First-principles data

## BiSbTe3, neutral Bi antisite on the Te site (BiTe) (next to 3 Bi and 3 Sb) in a sheet, supercell of 20 atoms
revPBE results
work function Φ: 4.9 eV

## PtNiGeSi(100) (space group Pmn2_1), d_slab = 10.7 Å
WC results
remark: doubtful: it includes the strain energy of another functional's geometry
E_surf: 1.8 J/m^2

## CaCo2As2 (space group I4/mmm)
GGA-PBEsol results
a-axis lattice constant: 3.952 Å
cell parameter along the c axis: 10.10 Å
experimental value: c = 10.273 Å (ThCr2Si2-type collapsed tetragonal, x-ray diffraction)

## SiGe (space group Imm2), Sb on the Ge site (SbGe), +1.2% biaxial strain in the (110) plane, 1/16 doping
GGA-PBEsol results
substitutional energy: 0.9 eV

## α-calcium dihydride, La on the Ca site (LaCa), sublattice concentration 1/8
PBEsol+U results
remark: doubtful
net spin magnetisation per cell: 0.399 μ_B
maximum site-projected spin moment: 0.069 μ_B

## AuCuSn2 (space group P-3m1)
GGA-PBE results
a-axis lattice constant: 4.315 Å
cell parameter along the c axis: 5.325 Å
density ρ: 9.627 g cm⁻³
mean nearest-neighbor separation: 2.719 Å
minimum atomic pair distance r_min: 2.663 Å
experimental value: a = 4.26, c = 5.269 Å (single crystal, X-ray diffraction)

## Ge2Se3S (space group C2)
PW91 results
remark: doubtful
m_h* (harmonic average over directions): 0.457 m0

## NiFe (space group P-6m2)
r²SCAN results
average DOS within approximately ±0.2 eV of the Fermi level: 0.699 states/eV per atom
⟨v_F⟩: 3.871 10⁵ m/s
spin polarisation of the electronic states near the Fermi level: -62.64 %
maximum site-projected spin moment: 2.728 μ_B
experimental value: Fe0.5Ni0.5 (alloy, Fm-3m): ordered moment = 2.6 μB (for Fe, neutron diffraction and magnetometry)

## Si3C2Ge(100) (space group I-4m2), d_slab = 8.2 Å
GGA-PBE results
E_surf: 1.1 J/m^2

## In4TeSeS2 (space group Pm)
r2SCAN+D3(BJ) results
mean interlayer distance: 8.581 Å

## Cu4SeSO10 (space group Cm)
MACE-MPA-0 (machine-learned potential) results
average volume per atom: 13 Å³ per atom

## HfCoNiSi2 (space group C2/m)
GGA-PBEsol results
average volume per atom: 13 Å³ per atom

## Cu2PdSn (space group P21/m), (010) surface, 8.8 Å film
GGA-PBEsol results
work function Φ: 4.7 eV

## cesium dichloroiodate (space group R-3m), neutral Cl vacancy (VCl), supercell of 32 atoms
PBE+D4 results
net spin magnetisation per cell: 0.999 μ_B
maximum site-projected spin moment: 0.375 μ_B

## In2GaAl2As5(010) (space group Cm), d_slab = 8.3 Å
PW91 results
E_vac − E_VBM: 5.1 eV

## In3Ga3P2As4 (space group P2), N on the P site (NP), sublattice concentration 1/4
PBE+D3(BJ) results
substitutional energy: 1.1 eV

## GaTaC2(11-20) (space group R3m), d_slab = 3.4 Å
GGA-PBEsol results
CBM depth below vacuum: 3.4 eV

## Ba2SnTiO6 (space group Fm-3m), Sc on the Sn site (ScSn), sublattice concentration 1/4
DFT-LDA results
remark: doubtful: it includes the strain energy of another functional's geometry
substitutional energy: -3.8 eV

## ScAl3O6 (space group P-3m1)
HSE results
calculated minimum direct band gap: 5.784 eV

## InAlPSb(11-20) (space group P3m1), d_slab = 4.3 Å
GGA-PBE results
E_vac − E_VBM: 5.4 eV

## 6R-plumbous iodide
r2SCAN+rVV10 results
m_h* (harmonic average over directions): 0.996 m0

## yttrium nickel borocarbide(100) (space group I4/mmm), d_slab = 7.1 Å
GGA-PBE results
average DOS within approximately ±0.2 eV of the Fermi level: 0.492 states/eV per atom

## Zn6SeTe5 (space group P3m1), Sb substituting for Te (site 4 of 5), 6.67% Sb
r²SCAN results
remark: doubtful
net spin magnetisation per cell: 0.486 μ_B
maximum site-projected spin moment: 0.080 μ_B

## B2PN (space group P-4m2), Se on the P site (SeP), sublattice concentration 1/8
MACE-MPA-0 (machine-learned potential) results
remark: doubtful: it relaxed to a cell whose proportions differ from the given one's by over 8%
substitutional energy: 1.0 eV